Computed values

crystal & symmetry & case & functional & theoretical max. energy gap near E$_F$ [eV] & theoretical occupied-unoccupied gap [eV] & measured \\
\hline
CdZn3O4 & Pm & Mg substituting for Zn (site 2 of 3), 1 in 12 & HSE12s & 2.409 & 2.409 & CdZn3O4 (alloy, P63mc): band gap 2.46 eV (film, near-band-edge luminescence) \\